First-principles data

formula  space group  system  functional  result  observed
anti-CdCl2-type diyttrium carbide (11-20) surface  -  7.1 Å film  DFT (PBEsol)  work function 2.79 eV  Y2C (R-3m): work function 2.9 eV (polycrystal, photoelectron spectroscopy)
YScAlN3  P3m1  C atom occupying a N lattice site (next to 3 Al and 3 Sc), 1 in 12  vdW-DF-cx  net spin moment of the cell 0.958 μB; largest spin moment on one atom 0.382 μB  -